DFT results

Crystal	Space group	Case	Theory	Remark	Result	expt.
Ti₅Zr	P6̄2m, No. 189	fixed Ti₅Ta cell	DFT (r2SCAN)	-	mean density of states in a window of roughly ±0.2 eV centred on EF 0.964 states/eV per atom	-
HfGeO₄	C2/m, No. 12	-	DFT (PBEsol)	-	ΔEf -2.55 eV atom⁻¹	-
Ba₂WO₅	Pnma, No. 62	+1.2% strain applied along the [100] axis	DFT (PBEsol)	-	strain energy Es 0.674 meV atom⁻¹; uniaxial normal stress (compression negative) 1.160 GPa	-
Ta₅Ge	Cmmm, No. 65	-	PET-OMAD-S (machine-learned potential)	-	atomic volume 17.1 Å³/atom	-
MnPd₅P	P4/mmm, No. 123	-	DFT (PBEsol)	-	atomic volume 14.5 Å³/atom	-
Ba₂N₂Cl	C2/c, No. 15	-	hybrid DFT (HSE06)	-	mean density of states in a window of roughly ±0.2 eV centred on EF 0.150 states/eV per atom	-
hexagonal ZrP	-	-	SCAN	-	ΔEf -1.56 eV atom⁻¹	-
La₂InGa₃Al₄	Amm2, No. 38	-0.8% strain applied along the [001] axis	HSE12s	-	atomic volume 21.4 Å³/atom	-
Sr₂OIBr	Ima2, No. 46	biaxial ε∥ = -1.5%, (100) plane	r2SCAN+SOC	-	theoretical minimum direct band gap 4.096 eV	-
Nb3Sc2Zn	P4/mmm	-	DFT (PBEsol)	without LO-TO splitting	highest phonon wavenumber at q = 0 (without LO–TO splitting) 218 cm-1	-
Cu2SiO3	Cmc21	+1.6% biaxial strain in the (100) plane	rVV10	without LO-TO splitting	highest phonon wavenumber at q = 0 (without LO–TO splitting) 1053 cm-1	-
SnSi6C	P-42m	-1.2% biaxial strain in the (001) plane	hybrid DFT (HSE06)	-	atomic volume 18.3 Å³/atom	-
K₂CrOCl₅	Cm, No. 8	-	vdW-DF-cx	-	maximum local spin moment 1.083 Bohr magnetons	-
MnS2	R-3m	-	rVV10	-	magnetization M 0.99 μB per atom	-
TaHfWMo	F-43m	-	PET-OMat-S (machine-learned potential)	without LO-TO splitting	highest phonon wavenumber at q = 0 (without LO–TO splitting) 185 cm-1	-
Ca₃Al₂GaSi₂NbO₁₄	C2, No. 5	-	DFT (PBEsol)	-	atomic volume 11.9 Å³/atom	-
Ca4OS3	Pmn21	+1.2% shear strain between [100] and [010]	PET-MAD-S 1.6 (machine-learned potential)	without LO-TO splitting	highest phonon wavenumber at q = 0 (without LO–TO splitting) 375 cm-1	-
MgPb₅SSe₅	P2/m, No. 10	biaxial ε∥ = +4.5%, (001) plane	hybrid DFT (HSE06)	-	a 7.745 Å; length of lattice vector b 4.452 Å; c-axis length 10.00 Å; mass density 7.162 g/cm³; mean NN distance 2.924 Å; shortest center-to-vertex distance in the S coordination polyhedron 2.892 Å	-
Mg4BiSbN6	Cm	-	DFT (PBEsol)	doubtful	static dielectric constant 11.0	-
InAlB₂N₄	Pm, No. 6	-1.5% strain applied along the [001] axis	DFT (PBEsol)	-	theoretical band gap 2.24 eV	-
Pb2ZnS3	C2/m	-	DFT (PBEsol)	-	Debye temperature derived from elastic moduli 198.6 K	-
KBa2ReO6	Fm-3m	-	hybrid DFT (HSE06)	-	theoretical band gap 3.17 eV	-
LiMgBO₃	P1̄, No. 2	fixed LiCdBO₃ cell	DFT (r2SCAN)	-	mean NN distance 1.588 Å; mean distance between the magnesium site and the 5 closest atoms 2.190 Å	-
LiNiO₂	P2₁/c, No. 14	-	optB86b-vdW	doubtful: it includes the strain energy of another functional's geometry	ΔEf -1.48 eV atom⁻¹	LiNiO2 (R-3m): formation enthalpy = -593.2 kJ/mol (powder, 298 K, high-temperature oxide melt drop solution calorimetry)